[r²SCAN+rVV10] ZnCd2HgSe4 (space group P-42m, #111): mean atomic volume = 26.9 Å3/atom
[r2SCAN meta-GGA] SnBiAsTe (space group R3m): mean atomic volume = 30.5 Å3/atom
[HSE06 hybrid DFT] Y16O21N2 (space group P1): mean atomic volume = 15.4 Å3/atom
[r2SCAN meta-GGA] BeScSi (space group P6_3/mmc, #194): mean atomic volume = 15.1 Å3/atom
[HSE06 hybrid DFT] Ti3ThO8 (space group P2/c, #13): mean atomic volume = 11.4 Å3/atom
[r2SCAN meta-GGA] ZnNi3Y4 (space group Pmm2, #25): mean atomic volume = 20.8 Å3/atom
[r²SCAN0] ZrHf2O6 (space group C2/m, #12): mean atomic volume = 14.4 Å3/atom
[optB86b-vdW] HfPt3K2S6 (space group R-3m, #166): mean atomic volume = 22.5 Å3/atom
[DFT (PBEsol)] Pt6Cu3SiB3S14 (space group P222_1, #17): mean atomic volume = 16.5 Å3/atom
[r2SCAN meta-GGA] Ir2Sc2GeSi (space group Pmc2_1, #26): mean atomic volume = 16.3 Å3/atom
[DFT (PBEsol)] ZrTiPt2 (space group P-1): mean atomic volume = 17.3 Å3/atom
[r²SCAN+U] Nb2CoO6 (space group P4_2/mnm, #136): mean atomic volume = 11.5 Å3/atom [observed: Nb2CoO6 (Pbcn): volume 11.32 Å³/atom (diffraction)]
[r2SCAN meta-GGA] SrC6F (space group P-6m2): mean atomic volume = 10.8 Å3/atom
[r2SCAN meta-GGA] GaBiO3 (space group Pmc2_1, #26): mean atomic volume = 12.9 Å3/atom
[r2SCAN meta-GGA] InScCaSrTe4 (space group P2/m, #10): mean atomic volume = 33.3 Å3/atom
[r²SCAN+rVV10] PbSn7O16 (space group Fmmm): mean atomic volume = 12.2 Å3/atom
[r2SCAN meta-GGA] Sn3Ir2Rh (space group Amm2, #38): mean atomic volume = 19.7 Å3/atom
[r²SCAN+rVV10] Li2ZnSnTe4 (space group I-4): mean atomic volume = 30.9 Å3/atom
[HSE06 hybrid DFT] chalcopyrite SnMgSb2: mean atomic volume = 34.6 Å3/atom
[r2SCAN meta-GGA] L12 Rh3V: mean atomic volume = 13.4 Å3/atom [observed: volume 13.55 Å³/atom (diffraction)]
[r2SCAN meta-GGA] Al2LiPS2 (space group Pnnm, #58): mean atomic volume = 20.3 Å3/atom
[r²SCAN+U] V2TaLa3O9 (space group P2_1/c, #14): mean atomic volume = 12.9 Å3/atom
[DFT (PBEsol)] AlOs4Si3 (space group P4/mmm, #123): mean atomic volume = 12.8 Å3/atom
[r2SCAN meta-GGA] PtLaSb (space group F-43m, #216): mean atomic volume = 26.6 Å3/atom